DFT results

## orthophosphoric acid (H3PO4) (P21/c)
DFT-PBE results
volume per atom: 11.5 A^3/atom
lab value: volume 10.06 Å³/atom (295 K, diffraction)

## LiZnP (F-43m)
HSEsol results
volume per atom: 15.3 A^3/atom
lab value: volume 16.08 Å³/atom (diffraction)

## neodymium(III) nitride (NdN) (Fm-3m)
DFT-r2SCAN results
volume per atom: 17.2 A^3/atom
lab value: volume 16.90 Å³/atom (diffraction)

## lithium perchlorate (LiClO4) (Pnma)
AM05 results
volume per atom: 12.7 A^3/atom
lab value: volume 12.05 Å³/atom (diffraction)

## orpiment (As2S3) (P21/c)
LAK results
volume per atom: 26.9 A^3/atom
lab value: volume 23.38 Å³/atom (diffraction)

## antifluorite dilithium selenide (Fm-3m)
PBE+D3 results
volume per atom: 16.7 A^3/atom
lab value: volume 18.05 Å³/atom (diffraction)

## tetragonal thallium monosulfide (I4/mcm)
r2SCANh results
volume per atom: 26.7 A^3/atom
lab value: volume 25.76 Å³/atom (diffraction)

## α-zirconium monosilicide
DFT-PBE results
volume per atom: 17.8 A^3/atom
lab value: volume 17.41 Å³/atom (diffraction)

## cadmium tin diphosphide chalcopyrite
rVV10 results
volume per atom: 26.5 A^3/atom

## PdGa (P213)
optB88-vdW results
volume per atom: 15.3 A^3/atom
lab value: volume 14.68 Å³/atom (295 K, diffraction)

## alpha-anhydrous cadmium sulfate
B3LYP results
volume per atom: 13.0 A^3/atom
lab value: volume 12.12 Å³/atom (diffraction)

## disodium telluride (Na2Te) (Fm-3m)
revPBE+D3 results
volume per atom: 30.4 A^3/atom
lab value: volume 32.60 Å³/atom (diffraction)

## alpha-niobium hemicarbide (Pnma)
r2SCAN0 results
volume per atom: 13.8 A^3/atom

## Cr5Ge3 (I4/mcm)
rev-vdW-DF2 results
volume per atom: 12.6 A^3/atom

## tiemannite (mercury(II) selenide)
PET-OMat (a learned potential that was trained on PBE), at its own relaxed structure and not DFT's results
volume per atom: 30.8 A^3/atom
lab value: volume 28.07 Å³/atom (diffraction)

## orthorhombic lithium gallium diselenide
rev-vdW-DF2 results
volume per atom: 23.6 A^3/atom
lab value: volume 22.98 Å³/atom (diffraction)